rhombohedral InSbTe2 (space group #160) by r2SCAN+rVV10 -> least Grüneisen parameter of a zone-centre line above 50 cm⁻¹ -4.17, highest zone-centre line's Grüneisen parameter 0.29, highest Raman-active line's slope with pressure 1.76 cm⁻¹ per GPa, highest zone-centre line's slope with pressure 1.76 cm⁻¹ per GPa, highest vibration at Γ, without the longitudinal shift 148 cm⁻¹, bulk modulus under hydrostatic pressure 25 GPa
tetragonal TbNi2Si2 (space group #139) by r2SCAN -> least Grüneisen parameter of a zone-centre line above 50 cm⁻¹ 1.34, highest zone-centre line's Grüneisen parameter 2.29, highest zone-centre line's slope with pressure 6.00 cm⁻¹ per GPa, highest vibration at Γ, without the longitudinal shift 385 cm⁻¹, highest Raman-active line's slope with pressure 6.00 cm⁻¹ per GPa, bulk modulus under hydrostatic pressure 147 GPa
TbPO4 (space group P21/c) by r2SCAN -> least Grüneisen parameter of a zone-centre line above 50 cm⁻¹ -0.70, highest zone-centre line's Grüneisen parameter 0.60, highest zone-centre line's slope with pressure 4.89 cm⁻¹ per GPa, highest vibration at Γ, without the longitudinal shift 1113 cm⁻¹, slope with pressure of the highest Raman-active line 4.56 cm⁻¹ per GPa, bulk modulus under hydrostatic pressure 137 GPa; vs experiment: TbPO4 (zircon, I41/amd): highest zone-centre phonon = 1049 cm⁻¹ (single crystal, 298 K, highest Raman-active mode, B1g internal; 11 of 12 expected Raman modes observed, polarized Raman)
monoclinic CoAl2Si2 (space group #12) by r2SCAN -> least Grüneisen parameter of a zone-centre line above 50 cm⁻¹ 1.20, highest zone-centre line's Grüneisen parameter 1.48, highest zone-centre line's slope with pressure 4.88 cm⁻¹ per GPa, highest vibration at Γ, without the longitudinal shift 440 cm⁻¹, highest Raman-active line's slope with pressure 4.88 cm⁻¹ per GPa, bulk modulus under hydrostatic pressure 133 GPa
Ag2SiP2 (space group I-42d) by r2SCAN -> least Grüneisen parameter of a zone-centre line above 50 cm⁻¹ 0.44, highest zone-centre line's Grüneisen parameter 1.43, highest zone-centre line's slope with pressure 7.75 cm⁻¹ per GPa, highest vibration at Γ, without the longitudinal shift 510 cm⁻¹, highest Raman-active line's slope with pressure 7.75 cm⁻¹ per GPa, bulk modulus under hydrostatic pressure 94 GPa
CdInSbTe (space group R3m) by r2SCAN+rVV10 -> least Grüneisen parameter of a zone-centre line above 50 cm⁻¹ 0.76, highest zone-centre line's Grüneisen parameter 1.38, highest Raman-active line's slope with pressure 5.70 cm⁻¹ per GPa, highest zone-centre line's slope with pressure 5.70 cm⁻¹ per GPa, highest vibration at Γ, without the longitudinal shift 182 cm⁻¹, bulk modulus under hydrostatic pressure 44 GPa
orthorhombic La2SiP (space group #63) by r2SCAN -> least Grüneisen parameter of a zone-centre line above 50 cm⁻¹ -0.14, highest zone-centre line's Grüneisen parameter 2.11, highest zone-centre line's slope with pressure 8.51 cm⁻¹ per GPa, highest vibration at Γ, without the longitudinal shift 282 cm⁻¹, highest Raman-active line's slope with pressure 8.51 cm⁻¹ per GPa, bulk modulus under hydrostatic pressure 70 GPa
sulvanite-type copper vanadium telluride (space group #215) by r2SCAN -> least Grüneisen parameter of a zone-centre line above 50 cm⁻¹ -0.25, highest zone-centre line's Grüneisen parameter 0.18, highest zone-centre line's slope with pressure 1.55 cm⁻¹ per GPa, highest vibration at Γ, without the longitudinal shift 294 cm⁻¹, slope with pressure of the highest Raman-active line 1.55 cm⁻¹ per GPa, bulk modulus under hydrostatic pressure 33 GPa
chalcopyrite copper gallium telluride by r2SCAN -> least Grüneisen parameter of a zone-centre line above 50 cm⁻¹ -1.07, highest zone-centre line's Grüneisen parameter 1.43, highest zone-centre line's slope with pressure 5.30 cm⁻¹ per GPa, highest vibration at Γ, without the longitudinal shift 205 cm⁻¹, slope with pressure of the highest Raman-active line 5.30 cm⁻¹ per GPa, bulk modulus under hydrostatic pressure 55 GPa
tetragonal BaNi2Si2 (space group #139) by r2SCAN -> least Grüneisen parameter of a zone-centre line above 50 cm⁻¹ -0.11, highest zone-centre line's Grüneisen parameter 0.78, highest zone-centre line's slope with pressure 4.46 cm⁻¹ per GPa, highest vibration at Γ, without the longitudinal shift 371 cm⁻¹, highest Raman-active line's slope with pressure 4.46 cm⁻¹ per GPa, bulk modulus under hydrostatic pressure 65 GPa
kesterite CZTS by r2SCAN+rVV10 -> least Grüneisen parameter of a zone-centre line above 50 cm⁻¹ -0.77, highest zone-centre line's Grüneisen parameter 1.40, highest Raman-active line's slope with pressure 6.05 cm⁻¹ per GPa, highest zone-centre line's slope with pressure 6.05 cm⁻¹ per GPa, highest vibration at Γ, without the longitudinal shift 350 cm⁻¹, bulk modulus under hydrostatic pressure 81 GPa; vs experiment: highest zone-centre phonon = 352 cm⁻¹ (single crystal, polarised Raman scattering)
CeOs2Si2 (space group I4/mmm) by r2SCAN -> least Grüneisen parameter of a zone-centre line above 50 cm⁻¹ 0.67, highest zone-centre line's Grüneisen parameter 0.81, highest zone-centre line's slope with pressure 2.12 cm⁻¹ per GPa, highest vibration at Γ, without the longitudinal shift 400 cm⁻¹, highest Raman-active line's slope with pressure 2.12 cm⁻¹ per GPa, bulk modulus under hydrostatic pressure 152 GPa
triclinic Ag9AlS6 (space group #1) by r2SCAN -> least Grüneisen parameter of a zone-centre line above 50 cm⁻¹ 0.72, highest zone-centre line's Grüneisen parameter 0.94, highest zone-centre line's slope with pressure 6.76 cm⁻¹ per GPa, highest vibration at Γ, without the longitudinal shift 453 cm⁻¹, highest Raman-active line's slope with pressure 6.76 cm⁻¹ per GPa, bulk modulus under hydrostatic pressure 63 GPa
Pt3Ge2 (space group Cmcm) by r2SCAN -> least Grüneisen parameter of a zone-centre line above 50 cm⁻¹ 1.57, highest zone-centre line's Grüneisen parameter 1.71, highest zone-centre line's slope with pressure 2.22 cm⁻¹ per GPa, highest vibration at Γ, without the longitudinal shift 235 cm⁻¹, highest Raman-active line's slope with pressure 2.22 cm⁻¹ per GPa, bulk modulus under hydrostatic pressure 181 GPa
orthorhombic scandium digermanide (ScGe2) (space group #63) by r2SCAN -> least Grüneisen parameter of a zone-centre line above 50 cm⁻¹ 0.99, highest zone-centre line's Grüneisen parameter 1.46, highest zone-centre line's slope with pressure 4.75 cm⁻¹ per GPa, highest vibration at Γ, without the longitudinal shift 270 cm⁻¹, highest Raman-active line's slope with pressure 4.75 cm⁻¹ per GPa, bulk modulus under hydrostatic pressure 83 GPa
orthorhombic NdIrGe (space group #62) by r2SCAN -> least Grüneisen parameter of a zone-centre line above 50 cm⁻¹ -1.31, highest zone-centre line's Grüneisen parameter 1.61, highest zone-centre line's slope with pressure 2.54 cm⁻¹ per GPa, highest vibration at Γ, without the longitudinal shift 205 cm⁻¹, highest Raman-active line's slope with pressure 2.54 cm⁻¹ per GPa, bulk modulus under hydrostatic pressure 130 GPa